| Formula | Space group | measured | Functional | Calculated smallest direct band-gap energy Eg,dir [eV] |
|---|---|---|---|---|
| CsLi3F4 | P-62c | - | hybrid DFT (HSE06) | 8.22 |
| chalcopyrite ZnGeSb2 | - | - | hybrid DFT (HSE06) | 0.60 |
| monoclinic B2S3 | P21/c | - | hybrid DFT (HSE06) | 3.35 |
| Na3InP2 | P21/c | band gap 1.37 eV (powder, UV-Vis reflectance) | DFT (r2SCAN) | 1.19 |